First-principles data

| Compound | Symmetry | Case | Functional | Remark | Volume [Å³/atom] | experimental value |
|---|---|---|---|---|---|---|
| arsenopyrite-type FeAsTe | - | - | DFT-HSE06 | - | 18 | - |
| lanthanum ruthenium indium boride (LaRu2In2B) | P4/mmm, No. 123 | - | SCAN | - | 18 | - |
| calcium indate | Cmcm, No. 63 | - | BLYP | - | 14 | - |
| platinum monogermanide | P213, No. 198 | - | DFT-r2SCAN | - | 16 | PtGe (Pnma): volume 16.14 Å³/atom (diffraction) |
| ordered Ba0.5Ca0.5F | R-3m, No. 166 | - | SOGGA | - | 25 | - |
| magnesium mercury zinc telluride (MgHgZnTe3) | Cm, No. 8 | - | HISS | - | 32 | - |
| ZrPtSe2Te2 | Cm | - | rVV10 | - | 27 | - |
| TiSn3S3Se5 | P3m1, No. 156 | +1.6% axial strain in the [1-100] direction | r2SCAN+D3(BJ) | - | 24 | - |
| tin dioxide | P6322, No. 182 | - | MACE-MPA-0+D3(BJ) (machine-learned potential) | - | 24 | SnO2 (P42/mnm): volume 11.91 Å³/atom (diffraction) |
| Mg3Pb3Se5Te | P3m1, No. 156 | - | vdW-DF3-opt1 | - | 32 | - |
| MgY2Sc intermetallic | P4/mmm, No. 123 | - | DFT-PBEsol | doubtful: it relaxed to a cell whose proportions differ from the given one's by over 8% | 27 | - |
| cubic strontium titanate | Pm-3m, No. 221 | - | PET-OMAD-S+D3(BJ) (machine-learned potential) | - | 12 | volume 11.91 Å³/atom (diffraction) |
| Ti2CN | Pnnm, No. 58 | - | PET-MAD-S 1.6 (machine-learned potential) | - | 10 | - |
| AgHI2 | I4/mcm, No. 140 | - | r2SCAN+D4 | - | 26 | - |
| Ti2RuAl | Immm | - | MS0 | - | 15 | - |
| tetragonal BaTiO3 | P4mm | - | DFT-PBEsol | - | 13 | volume 12.86 Å³/atom (diffraction) |
| KCdCl2Br | P4/mmm, No. 123 | - | DFT-r2SCAN | - | 30 | - |
| CsRb2InBrCl3 | Pm, No. 6 | - | DFT-PBEsol | - | 37 | - |
| rubidium iron telluride (RbFeTe2) | C2/c, No. 15 | - | DFT-PBEsol | - | 33 | - |
| TlSe-type InGaTe2 | I4/mcm | +1% biaxial strain in the (110) plane | DFT-r2SCAN | - | 31 | - |
| Cu2HgSnSe2Te2 | Fmm2 | - | DFT-HSE06 | - | 28 | - |
| W2TiSi2C5 | R3m, No. 160 | - | r2SCAN+rVV10 | - | 12 | - |
| Nb2VMo intermetallic | F-43m, No. 216 | - | DFT (LDA) | - | 15 | - |
| strontium aluminum oxide (SrAlO3) | Pm-3m, No. 221 | - | DFT-HSE06 | - | 11 | - |
| BaCu2Te2 | I4/mmm | - | DFT-PBEsol | - | 25 | - |
| ordered Mg0.25Zn0.75O | P-4m2, No. 115 | - | BLYP | - | 13 | - |
| molybdenum mononitride | P63/mmc, No. 194 | -0.5% axial strain in the [0001] direction | DFT-HSE06 | - | 10 | unstrained MoN (P63mc): volume 10.01 Å³/atom (diffraction) |
| BaCaAg2As2 | P-3m1 | +1% biaxial strain in the (11-20) plane | PET-MAD-S 1.6 (machine-learned potential) | - | 25 | - |
| Sc2TiSiC | P4/mmm, No. 123 | - | DFT-r2SCAN | - | 16 | - |
| BaMgPd2Zn2 intermetallic | P-3m1, No. 164 | +0.5% isotropic strain within the (11-20) plane | DFT-HSE06 | - | 22 | - |
| Cd2Zn2STe2Se | Pm, No. 6 | - | r2SCAN+SOC | - | 28 | - |
| sodium calcium hafnium telluride (Na2CaHfTe4) | P2/m, No. 10 | -2.4% isotropic strain within the (001) plane | optB88-vdW | - | 30 | - |